Calculated properties

PBEsol run on Cu3Au-type Ni3Sn, -1.2% uniaxial strain along [001] finished: mean Fermi velocity ⟨v_F⟩ = 1.522 10⁵ m/s, E(ε) − E(0) = 0.987 meV atom⁻¹, uniaxial stress σ (positive in tension) = -2.062 GPa
r2SCAN run on NbPd6Cu [Amm2], +1% biaxial strain in the (010) plane finished: lattice parameter a = 7.818 angstrom, lattice parameter b = 5.479 angstrom, lattice parameter c = 16.73 angstrom, density = 11.05 g/cm3, mean nearest-neighbor separation = 2.721 angstrom, minimum distance from Pd to its nearest neighbors = 2.684 angstrom
rev-vdW-DF2 run on SiP2O6F2 [P-3], -0.75% biaxial strain in the (0001) plane finished: theoretical minimum direct energy gap = 6.372 eV
r2SCAN run on Ti3NiS6 [R-3], -3% uniaxial strain along [1-100] finished: V/N = 16.6 Å3/atom [experiment: unstrained Ti3NiS6 (R-3): volume = 16.95 Å³/atom (diffraction)]
PET-OMat-S (machine-learned potential) run on Ti3IrNi3Si5 [R3m], -1% biaxial strain in the (0001) plane finished: V/N = 14.8 Å3/atom
TM run on TlInSn2Bi2 [Cm] (remark: doubtful: it includes the strain energy of another functional's geometry) finished: E − E(Pm ordering) = -1.363 meV atom⁻¹
SG4 run on TaWIrCo5 [Amm2] finished: density of states within about 0.2 eV of the Fermi energy = 0.882 states/eV per atom
r2SCAN run on RuAl5 [P-3m1] finished: V/N = 15.3 Å3/atom